Simulation summary

Nb3Ir (space group Pm-3n) / r2SCAN meta-GGA / total magnetic moment per atom 0.00 Bohr magnetons per atom
Ni3(BO3)2 (space group Pnnm), on the r2SCAN+D4 structure / HSE06 hybrid DFT (remark: on the structure from r²SCAN+D4) / high-frequency dielectric constant ε∞ 3.62
K2Mn(SO4)2·2H2O (space group P-1, No. 2) / MS2 (remark: in its own antiferromagnetic order) / total magnetic moment per atom 0.00 Bohr magnetons per atom
Sn3Y5 (space group P63/mcm, No. 193) / r²SCAN+D4 / ΔHf -0.88 eV/atom [experiment: formation enthalpy -582.4 kJ/mol (calorimetry)]
wurtzite CdS (space group P63mc) / DFT (PBE) (remark: of the electrons alone, at long wavelengths) / index of refraction (n) 2.47 / double refraction 0.0149 [experiment: refractive index 2.5 (visible spectrum), size of the birefringence 0.03 (single crystal)]
rock-salt RbH (space group Fm-3m, No. 225) / rVV10 / V/N 26.1 Å^3/atom [experiment: volume 27.50 Å³/atom (diffraction)]
hexagonal ReB2 (space group P63/mmc, No. 194) / DFT (PBEsol) / V/N 9.0 Å^3/atom [experiment: volume 9.08 Å³/atom (diffraction)]
CdI2-type TiTe2 / vdW-DF2 / a-axis lattice constant 3.969 angstrom / c 6.935 angstrom [experiment: a = 3.777, c = 6.498 Å (CdI2 type, X-ray diffraction)]
CuBa2TeO6 (space group C2/m, No. 12) / DFT (PBEsol) / ΔHf -1.87 eV/atom
body-centered orthorhombic BeH2 / rVV10 / a-axis lattice constant 4.117 angstrom / b 9.033 angstrom / c 7.643 angstrom [experiment: a = 4.16, b = 9.082, c = 7.707 Å (diffraction, on the paper's own axes)]
Bi6Cu3S10I (space group Pnma) / OFR2 / V/N 23.4 Å^3/atom [experiment: volume 23.98 Å³/atom (296 K, diffraction)]
high-temperature Ru2Ge3, at the r²SCAN equilibrium geometry / PBEsol with ACBN0's U's (remark: with no U on a p shell) / calculated band gap 0.25 eV [experiment: band gap 0.34 eV (high-temperature, thermal gap)]
MnBaO3 (space group P63mc, No. 186) / RPBE / V/N 14.6 Å^3/atom [experiment: MnBaO3 (P63/mmc): volume 13.54 Å³/atom (diffraction)]
tetragonal CsPb2Br5 (space group I4/mcm) / B3LYP / second-order elastic constant C33 11.2 GPa / second-order elastic constant C44 4.2 GPa / second-order elastic constant C66 10.3 GPa
kamiokite (Mo3Fe2O8) / r²SCAN+D4 / spin magnetic moment of Fe 3.52 μB / spin magnetic moment of Mo 0.09 μB [experiment: ordered moment 4.6 μB (for Fe, 4.2 K, neutron powder diffraction)]
1T-PtS2 / B3LYP (remark: it relaxed far from the starting structure; without LO-TO splitting) / highest phonon wavenumber at q = 0 (without LO–TO splitting) 332 1/cm [experiment: PtS2 (P-3m1): highest zone-centre phonon 343 cm⁻¹ (film, Raman)]